Formula; Space group; Case; Functional; Remark; Result; experiment
ZrIn2Br6; P-31m; under 3 GPa; TM; -; theoretical lowest direct band-gap energy E_dir 1.052 eV; -
Ni6Ti7; R-3m; (0001) in-plane biaxial strain of +0.75%; HSE06; doubtful: the cell's symmetry or starting geometry may have kept it from a lower structure; "density of states within about 0.4 eV of the Fermi energy 0.895 states/eV per atom; strain energy 5.634 meV per atom; average in-plane normal stress (+ tensile, − compressive) 1.958 GPa"; -
TaTi3C3; Cmcm; (010) in-plane biaxial strain of +0.8%; PBEsol; -; cell volume per atom 11.5 Å3/atom; -
Pd3V; P6_3/mmc; (0001) in-plane biaxial strain of -0.75%; MEAM (force field); -; cell volume per atom 14.4 Å3/atom; unstrained Pd3V (I4/mmm): volume = 14.34 Å³/atom (diffraction)
RhCrV2Ta2; Pm; -; optB88-vdW; -; density of states within about 0.4 eV of the Fermi energy 0.829 states/eV per atom; -
LiTaIrAl; F-43m; -; PBEsol; -; "C44 145.5 GPa; ν (Hill average) 0.265; polycrystalline longitudinal elastic wave velocity vl 5.286 km s⁻¹; polycrystalline transverse sound velocity 2.989 km s⁻¹; Debye characteristic temperature from elastic data 408.4 K"; -
C10F4N4S4; P2_1/c; cell parameters taken from C10H4N4S4; HSE03; -; average electron effective mass 2.39 m0; -
Sn2Li4S5O; Cm; -; r²SCAN; -; cell volume per atom 19.9 Å3/atom; -
VAuS2; R-3m; under 20 GPa; r²SCAN; -; "length of lattice vector a 3.009 angstrom; c-axis length 22.41 angstrom; density 8.846 g/cm^3; average nearest-neighbour interatomic distance 2.269 angstrom; shortest V nearest-neighbour distance 2.264 angstrom; maximum first-shell V–neighbour separation r_max 2.264 angstrom"; -
C2H6Cd; P2_1/c; cell parameters taken from C2H6Zn; HSE06+D3(BJ); -; average electron effective mass 1.67 m0; -
CdSn5O6; -; sheet; vdW-DF-cx; doubtful; ionisation energy 4.94 eV; -
Nb2CrTaC4; C2/m; -; MACE-MPA-0 (machine-learned potential); -; wavenumber of the lowest-lying optical phonon at the Brillouin zone centre (negative if imaginary) -88.74 1/cm; -
SnFeNbLi; F-43m; -; PBEsol; -; cell volume per atom 14.1 Å3/atom; -
Fe2RuBa3O9; P-3m1; -; OFR2; -; theoretical Eg 0.00 eV; -
1T'-molybdenum ditelluride; -; under 0.5 GPa; rev-vdW-DF2; -; density of states within about 0.4 eV of the Fermi energy 0.388 states/eV per atom; -
SnCaCs2O4; P1; -; MS-B86bl; doubtful: it includes the strain energy of another functional's geometry; energy difference ΔE with respect to the P2/m ordered configuration -1.541 meV per atom; -